When Ta2O5 (phase not stated) is measured, the band gap is 4.0 eV (approximate). With HISS, we obtain for Ta2O5 [Cmmm] a computed widest DOS gap near the Fermi level E_F of 4.417 eV and a computed E_LUMO − E_HOMO of 4.417 eV.
Measurements on KGdS2 (R-3m) find a band gap of 3.76 eV (doped, band edge in photoluminescence excitation). Calculations on KGdS2 [R-3m] with DD-r²SCANH yield a computed widest DOS gap near the Fermi level E_F of 3.456 eV, a computed E_LUMO − E_HOMO of 3.456 eV and a maximum site-projected spin moment of 7.029 μB.
Calculations on Al substituting for Zn (site 4 of 4) in Zn4STe3 [Cm] (25% Al) with r²SCAN yield a computed widest DOS gap near the Fermi level E_F of 1.008 eV and a computed E_LUMO − E_HOMO of 0.000 eV.
Experimentally, undoped Sr2ZnGe2OS6 (tetragonal, P-421m) has a band gap of 3.0 eV. With PBEsol, we obtain for Bi replacing S (next to 1 Ge) in melilite-type Sr2ZnGe2OS6 (1/12 substitution) (remark: doubtful) a computed widest DOS gap near the Fermi level E_F of 0.602 eV.
Calculations on Ga6AlP3As4 [Cm] with HSE06 yield a computed widest DOS gap near the Fermi level E_F of 1.809 eV and a computed E_LUMO − E_HOMO of 1.809 eV.
Measurements on undoped Ru2Ge3 (tetragonal high-temperature phase, P-4c2) find a band gap of 0.34 eV (high-temperature phase, gap derived from resistivity, resistivity vs temperature). With HSE06, we obtain for Fe substituting for Ge (5-fold site) in Ru2Ge3 [P-4c2] (1 in 24) (remark: doubtful: the moment doesn't fit the electron count, so bands are partly filled on this k-mesh) a computed widest DOS gap near the Fermi level E_F of 0.235 eV, a computed E_LUMO − E_HOMO of 0.000 eV, a net magnetic moment of the simulation cell (spin only) of 5.25 μB and a maximum site-projected spin moment of 3.767 μB.
With r²SCAN+D3(BJ), we obtain for GaAlTeS [P3m1] a computed widest DOS gap near the Fermi level E_F of 1.309 eV and a computed E_LUMO − E_HOMO of 1.309 eV.
With HSE06, we obtain for S replacing O (site 1 of 6) in La3LuO6 [Pm] (1/18 substitution) a computed widest DOS gap near the Fermi level E_F of 4.662 eV and a computed E_LUMO − E_HOMO of 4.662 eV.